I (#13), biaxially strained by -2% in the (001) plane by DFT-LDA => total energy per atom referenced to zero strain 1.293 meV per atom, average of the two in-plane principal stresses (tension taken as positive) -0.268 GPa
delta-TaNO, biaxially strained by -1.5% in the (001) plane by PET-MAD-S 1.6+D3(BJ) (machine-learned potential) => atomic volume 12.8 A^3/atom [experiment: unstrained TaNO (P21/c): volume = 10.76 Å³/atom (diffraction)]